Computed values

Task: estimate the GGA-PBEsol result for Pt2TiLaGe2 (P-3m1) (in the unit cell of LaScPt2Ge2).
Answer: mean density of states in a window of roughly ±0.2 eV centred on E_F 0.670 states/eV per atom, orientationally averaged unscreened plasma frequency 3.321 eV, ħω_p,ab 3.176 eV, c-axis Drude plasma frequency 3.595 eV, directionally averaged resistivity–mean free path product 19.65 10⁻¹⁶ Ω m² and resistivity–mean free path product in the basal plane 23.65 10⁻¹⁶ Ω m²

Q: What does r²SCAN give for NiFe5 (P4/mmm) (uniaxially strained by +3% along [001], zero transverse strain) (remark: not the ground state)?
A: The net spin moment is 2.43 μB/atom.

Q: What does r²SCAN give for tetragonal WO3 (P4/ncc) (-1% biaxial strain in the (001) plane)?
A: The cell length a is 5.168 Å, the lattice constant c is 7.982 Å, the density ρ is 7.222 g/cm3, the nearest-neighbor distance averaged over all atoms is 1.814 Å, the maximum distance from O to its first-shell neighbors is 1.892 Å and the out-of-plane strain ε_⊥ for the (001) orientation is 0.444 %.
Experiment gives unstrained WO3 (P21/c) a density of 7.16 g/cm³ (crystalline, approximate). Experiment gives unstrained WO3 (P4/ncc) a = 5.288, c = 7.863 Å (diffraction).

Task: estimate the HSE result for Pt3P2 (P-4m2) (on the lattice of Rh3P2).
Answer: mean density of states in a window of roughly ±0.2 eV centred on E_F 0.346 states/eV per atom